- Ni3TeO6 [R3]: GGA-PBE E_form -0.79 eV per atom; vs observed: formation enthalpy -1265 kJ/mol (powder, 298 K, transpiration vapour pressure)
- CuFeSe2 [P-42m]: GGA-PBE E_form -0.29 eV per atom
- iseite (Mn2Mo3O8): MS2 E_form -1.90 eV per atom
- chalcostibite CuSbS2 [Pnma]: GGA-PBE E_form -0.25 eV per atom; vs observed: formation enthalpy -126.9 kJ/mol (powder, 298 K, EMF with a Cu+ solid electrolyte)
- L12 Pd3Pb: r2SCAN+D4 E_form -0.33 eV per atom; vs observed: formation enthalpy -118.4 kJ/mol (high-temperature direct synthesis calorimetry)
- CsH2PO4 [P21/m]: RPBE E_form -1.70 eV per atom; vs observed: formation enthalpy -374 kcal/mol (298 K)
- SrCd2Sb2 [P-3m1]: GGA-PBE E_form -0.52 eV per atom
- InVO4 [Cmcm]: rVV10 E_form -2.20 eV per atom
- CsCl-type LaAg [Pm-3m]: B3LYP E_form -0.36 eV per atom
- BaFeF4 [Cmc21]: r2SCAN+U E_form -3.38 eV per atom
- NaCrSi2O6 [C2/c]: optB88-vdW E_form -2.68 eV per atom
- demicheleite-(Br) (BiSBr): BEEF-vdW E_form -0.58 eV per atom; vs observed: formation enthalpy -168 kJ/mol (give or take 0.02, at 298 K, from decomposition pressures)
- SrAl2O4 [P21]: BLYP E_form -3.30 eV per atom; vs observed: formation enthalpy -2338.9 kJ/mol (298 K)
- Li3N [P6/mmm]: revPBE+D3 E_form -0.50 eV per atom; vs observed: formation enthalpy -164.56 kJ/mol (298 K)
- DyVO4 [I41/amd]: optB86b-vdW E_form -3.21 eV per atom
- bismite (Bi2O3): GGA-PBE E_form -1.19 eV per atom; vs observed: formation enthalpy -573.9 kJ/mol